Simulation summary

[vdW-DF-C09] KLiSO4 [P63]: computed widest gap in the density of states around E_F = 5.484 eV, computed HOMO-LUMO gap = 5.484 eV
[r²SCAN] Cd5ZnSe6 [P3m1]: computed widest gap in the density of states around E_F = 1.103 eV, computed HOMO-LUMO gap = 1.103 eV
[ωB97X] anatase TiO₂, germanium dopant on an oxygen site, on 1 of 20 sublattice sites (remark: doubtful): computed widest gap in the density of states around E_F = 5.512 eV; vs expt.: undoped TiO2 (anatase, I41/amd): band gap 3.23 eV
[r2SCAN0] monoclinic In₄Al₄P₃As₅ [Cm, No. 8]: computed widest gap in the density of states around E_F = 2.610 eV, computed HOMO-LUMO gap = 2.610 eV
[r2SCAN+rVV10] monoclinic Sc₄InAlN₆ [Pm, No. 6], neutral nitrogen-site vacancy (next to 2 Al, 1 In and 3 Sc), periodic cell with 24 atoms: computed widest gap in the density of states around E_F = 0.924 eV, computed HOMO-LUMO gap = 0.000 eV
[HSE] monoclinic KBiO₂ [C2/c, No. 15], silicon dopant on a bismuth site, on 1 of 8 sublattice sites (remark: doubtful: a hybrid seldom loses a moment, so this one has probably kept a false state from its start): computed widest gap in the density of states around E_F = 2.619 eV, computed HOMO-LUMO gap = 0.000 eV, net magnetic moment of the simulation cell (spin only) = 0.000 Bohr magnetons, maximum atom-resolved spin moment = 0.000 Bohr magnetons
[M08-SO] orthorhombic MgZn₂O₃ [Pmn2₁, No. 31], neutral antisite magnesium on the zinc sublattice (site 2 of 2), periodic cell with 48 atoms: computed widest gap in the density of states around E_F = 5.462 eV, computed HOMO-LUMO gap = 5.462 eV; vs expt.: MgZn2O3 (alloy, P63mc): band gap 3.99 eV (film, optical transmission)
[HSE06+D3(BJ)] monoclinic BSF [P2₁/m, No. 11]: computed widest gap in the density of states around E_F = 4.099 eV, computed HOMO-LUMO gap = 4.099 eV